{"compound": "Ag₄SiGeS₆", "space_group": "P1, #1", "method": "DFT (PBEsol)", "harmonic average of the effective mass of holes over crystal directions [m_e]": 0.471}
{"compound": "CdMg7O8", "space_group": "P3m1", "method": "DFT (r2SCAN)", "theoretical smallest direct gap [eV]": 1.667}
{"compound": "GaLiS₂", "space_group": "I4̄2d, #122", "lab value": "GaLiS2 (Pna21): band gap 3.93 eV (300 K, optical absorption)", "method": "vdW-DF2", "theoretical band gap [eV]": 2.4}
{"compound": "GaAlCs₂C₄O₁₂", "space_group": "P1̄, #2", "system": "uniaxially strained by -2% along [100]", "method": "DFT (PBEsol)", "strong optical absorption onset E_onset at 10 μm⁻¹ [eV]": 5.191, "R(589 nm) [%]": 7.687, "n at 589 nm": 1.767, "k (589 nm)": 0.000, "n at 193 nm": 2.174, "k (193 nm)": 0.551}
{"compound": "C₂N₂O₆S₂", "space_group": "C2/c, #15", "method": "r²SCAN+D3(BJ)", "remark": "doubtful", "mean atomic volume [Å3/atom]": 13}
{"compound": "InAl₅As₃Bi₃", "space_group": "P3m1, #156", "method": "DFT (PBEsol)", "Hill-averaged shear modulus GH [GPa]": 26.07, "Young's modulus (Voigt–Reuss–Hill average) [GPa]": 67.01, "C11 [GPa]": 90.17, "C12 [GPa]": 36.21, "C13 [GPa]": 28.41, "C33 [GPa]": 102.0}
{"compound": "PtFe₂Cr", "space_group": "I4̄m2, #119", "method": "DFT (PBEsol)", "remark": "doubtful", "net magnetization [μB/atom]": 0.6}
{"compound": "SiZr₃SnO₁₀", "space_group": "R3m, #160", "method": "DFT (PBEsol)", "effective mass of electrons [m_e]": 1.12}
{"compound": "CoNbHfGe₂", "space_group": "C2/m, #12", "system": "(001) plane strained biaxially by +2%", "method": "DFT (r2SCAN)", "DOS near EF (about ±0.2 eV) [states/eV per atom]": 0.523, "energy relative to the unstrained structure [meV per atom]": 11.30, "half-trace of the in-plane stress tensor (compression negative) [GPa]": 5.696}
{"compound": "Pt7Cu", "space_group": "Fm-3m", "system": "at 5 GPa", "method": "HSE12", "DOS near EF (about ±0.2 eV) [states/eV per atom]": 0.590}
{"compound": "SnGe₂SeTe₂", "space_group": "Cm, #8", "method": "DFT-LDA", "mean atomic volume [Å3/atom]": 26}
{"compound": "Ti₂ZrPbO₇", "space_group": "P2₁/m, #11", "method": "hybrid DFT (HSE06)", "theoretical band gap [eV]": 3.5}
{"compound": "Ga₄NP₂As", "space_group": "Pm, #6", "method": "GFN1-xTB (tight binding)", "Hill-averaged shear modulus GH [GPa]": 37.63, "Young's modulus (Voigt–Reuss–Hill average) [GPa]": 95.54, "νH": 0.269, "HV (empirical estimate) [GPa]": 5.683, "longitudinal sound speed in the polycrystalline material [km/s]": 5.210, "transverse elastic wave velocity in the polycrystal [km/s]": 2.927}
{"compound": "CdSe", "space_group": "P4₂/mnm, #136", "lab value": "CdSe (P63mc): band gap 1.82 eV (8 K, wavelength-modulated reflectivity)", "method": "PBE0", "theoretical smallest direct gap [eV]": 2.127}
{"compound": "MoV₂Ge₂", "space_group": "P4/mbm, #127", "system": "(110) plane strained biaxially by +1%", "method": "rVV10", "DOS near EF (about ±0.2 eV) [states/eV per atom]": 0.929}
{"compound": "CoPtFe₅Mn", "space_group": "Amm2, #38", "system": "at 7.5 GPa", "method": "DFT (PBEsol)", "a [Å]": 2.809, "b-axis length [Å]": 8.060, "unit-cell parameter c [Å]": 8.054, "D_calc [g/cm³]": 10.71, "average distance from each atom to its closest neighbor [Å]": 2.412, "shortest Mn–neighbor distance in the first coordination shell [Å]": 2.388}